Calculated properties

## cubic CsRbLiCdF6 (No. 216)
MS0 results
mean atomic volume: 16 Å3/atom

## rhombohedral Co3NiCu3 (No. 160)
DFT (r2SCAN) results
mean atomic volume: 11 Å3/atom

## monoclinic LiBeN (No. 14)
hybrid DFT (HSE06) results
mean atomic volume: 8 Å3/atom
lab value: volume = 8.58 Å³/atom (diffraction)

## tetragonal CrB (No. 141)
SevenNet-l3i5 (machine-learned potential) results
mean atomic volume: 8 Å3/atom
lab value: CrB (Cmcm): volume = 8.55 Å³/atom (diffraction)

## mu-Nb7Fe6
MACE-MPA-0 (machine-learned potential) results
mean atomic volume: 15 Å3/atom

## triclinic Ru5PtAg4Cu4 (No. 2)
SevenNet-l3i5 (machine-learned potential) results
mean atomic volume: 15 Å3/atom

## TaWMo3 (Cm)
DFT (r2SCAN) results
mean atomic volume: 16 Å3/atom

## monoclinic Ni7In3 (No. 12)
SevenNet-0 (machine-learned potential) results
mean atomic volume: 14 Å3/atom

## TiAg4 (Immm)
DFT (r2SCAN) results
mean atomic volume: 17 Å3/atom

## orthorhombic Ti4Ag3Au3 (No. 65)
MACE-MPA-0 (machine-learned potential) results
mean atomic volume: 17 Å3/atom

## monoclinic ordered Rb0.5K3.5HClBr2 (No. 8)
DFT (PBEsol) results
mean atomic volume: 31 Å3/atom

## orthorhombic Y2Cu2O2SeS (No. 74)
DFT (PBEsol) results
mean atomic volume: 15 Å3/atom

## Cd8Te3Se4S (P3m1)
PET-OMAD-S+D3(BJ) (machine-learned potential) results
mean atomic volume: 29 Å3/atom

## monoclinic PbCdOCl2 (No. 14)
r2SCAN+rVV10 results
mean atomic volume: 22 Å3/atom

## rhombohedral NaCrSe2 (No. 160)
SevenNet-0 (machine-learned potential) results
mean atomic volume: 21 Å3/atom
lab value: NaCrSe2 (R-3m): volume = 20.50 Å³/atom (300 K, diffraction)

## BaPdCuGa (R3m)
MACE-MPA-0 (machine-learned potential) results
mean atomic volume: 24 Å3/atom